Calculated properties

compound & symmetry & system & theory & remark & result & experiment \\
\hline
zincblende ZnTe & - & -0.8% strain applied along the [001] axis & DFT (PBE) & doubtful & mean electronic relative permittivity 9.115 & unstrained ZnTe (zincblende, F-43m): electronic permittivity = 7.3 \\
ordered Hg0.5Zn0.5Se & P3m1, #156 & under 0.5 GPa pressure & DFT (PBE) & - & change in volume -1.009 % & - \\
trigonal Te & - & - & DFT (PBE) & - & elastic constant C33 65.50 GPa; elastic constant C44 30.37 GPa; Poisson's ratio (Hill average) 0.213; longitudinal speed of sound in a polycrystal 2.623 km/s; transverse speed of sound in a polycrystal 1.584 km/s; elastic Debye temperature 160.0 K & C33 = 72.2 GPa (trigonal, single crystal), C44 = 31.2 GPa (trigonal, single crystal, constant electric field), Poisson's ratio = 0.33 (hexagonal), longitudinal speed of sound = 2610 m/s (hexagonal, 293 K), transverse speed of sound = 1.41 km/s (polycrystal, 98% dense, ultrasonic pulse-echo), Debye temperature = 153 K (trigonal) \\
O6 Re1 W1 & P4/mmm, #123 & - & DFT (PBE) & - & density of states at the Fermi level 0.173 states/eV per atom & - \\
In1 Mg2 Tl1 & F-43m, #216 & - & PET-OMat-S (machine-learned potential) & - & volume 25.7 Å³/atom & - \\
C5 Pb1 Si4 & I-4, #82 & - & DFT-LDA & - & electron effective mass 0.31 m_e & - \\
zinc-blende InSb & F-43m & +2% uniaxial strain along [001], other dimensions held & PET-OMat-S (machine-learned potential) & without LO-TO splitting & highest zone-center phonon 158 cm-1 & unstrained InSb (F-43m): highest zone-centre phonon = 184.8 cm⁻¹ \\
tetragonal BaTiO3 & P4mm & - & DFT (PBEsol) & - & volume 12.8 Å³/atom & volume = 12.86 Å³/atom (diffraction) \\
RuNi2Sn & Fm-3m & - & DFT (PBEsol) & doubtful: it includes the strain energy of another functional's geometry & formation energy 0.13 eV/atom & - \\
In2 N5 Sc2 Y1 & Cmcm, #63 & - & DFT (r2SCAN) & - & electron effective mass 0.32 m_e & - \\
Cu3SbS4 & I-43m & - & LAK & - & volume 19.5 Å³/atom & Cu3SbS4 (I-42m): volume = 19.55 Å³/atom (diffraction) \\
ordered Sn0.2Si0.8C & R3m, #160 & -1.5% strain applied along the [11-20] axis & GFN1-xTB (tight binding) & - & hole mass (harmonic mean over directions) 1.138 m_e; energy relative to the unstrained cell 2.914 meV/atom; uniaxial stress, positive in tension -5.360 GPa & - \\